A (100) film of In8Se (about 11 Å thick, with Al for the outermost In) was studied in hybrid DFT (HSE06), where its calculated E_g equals 0.00 eV.
Within AM05, HfMn6Sn6 [P6/mmm] is found to have a calculated E_g of 0.00 eV.
Within hybrid DFT (HSE06), Rb2CdSnTe4 [I-42m] is found to have a calculated E_g of 1.68 eV.
Within HISS, the TaSiP(100) surface [P4/nmm] (5.1 Å thick film) is found to have a calculated E_g of 0.00 eV.
Within DFT-LDA, Hf4Zr2AlAs2 [Amm2] is found to have a calculated E_g of 0.00 eV.
Within hybrid DFT (HSE06), Mn2SnF6 [P-31m] is found to have a calculated E_g of 3.99 eV.
The (10-11) surface of Sc4HfAl2 [R-3m] (4.1 Å film) was studied in hybrid DFT (HSE06), where its calculated E_g equals 0.00 eV.
The (100) surface of BaMgAuGa2 [Imm2] (11.1 Å film) was studied in MS-PBEl, where its calculated E_g equals 0.00 eV.
the Ta3Cr(110) surface [P4/mmm] (4.5 Å thick film) was studied in HISS+SOC, where its calculated E_g equals 0.00 eV.
InGaB2As3Sb [P1] was studied in LDA+SOC, where its calculated E_g equals 0.00 eV.
the HgZnS2(010) surface [Pna21] (4.0 Å thick film) was studied in r2SCAN+SOC, where its calculated E_g equals 2.46 eV.
Within DFT (r2SCAN), KCoCl3 [P63/mmc] (remark: doubtful: the run may have ended in a false, metastable or unconverged electronic or spin state) is found to have a calculated E_g of 0.58 eV.
A (001) surface slab of Ti2Nb (thickness t ≈ 13 Å) was studied in PBEsol+SOC, where its calculated E_g equals 0.00 eV.
The (100) surface of VZnGa2 [I-4m2] (3.6 Å film) was studied in hybrid DFT (HSE06), where its calculated E_g equals 0.00 eV.
The (110) surface of Ca5AuZn4 [P4/mmm] (10.2 Å film) was studied in hybrid DFT (HSE06), where its calculated E_g equals 0.00 eV.
TlAu3O6 [C2/m] was studied in HSE06+D3, where its calculated E_g equals 2.59 eV.
A 2D form of MnCo2Se6 [C2/m] (2L) was studied in HISS, where its calculated E_g equals 0.00 eV.
the alpha-Zr2N2S(11-20) surface (3.6 Å thick film) was studied in HSE03, where its calculated E_g equals 1.52 eV. Experimentally, Zr2N2S (P63/mmc) has an optical gap of 2.9 eV (film, nanostructure, 99 nm, ellipsometry).
Within r2SCAN+SOC, the YCuP(110) surface [I41md] (6.9 Å thick film) is found to have a calculated E_g of 0.00 eV.
the Pb2STe(001) surface [C2/m] (7.2 Å thick film) was studied in HISS, where its calculated E_g equals 0.51 eV.
the KHO(010) surface [P21/c] (5.9 Å thick film) was studied in DFT (r2SCAN), where its calculated E_g equals 3.46 eV.
Within DFT-LDA, Sr5Se4Te [I4/m] is found to have a calculated E_g of 1.91 eV.
Within GAM, the Sc4Co(101) surface [I4/m] (5.9 Å thick film) is found to have a calculated E_g of 0.00 eV.
Within r2SCAN+D3(BJ)-ATM+SOC, the Ru3B(110) surface [Cmcm] (10.6 Å thick film) is found to have a calculated E_g of 0.00 eV.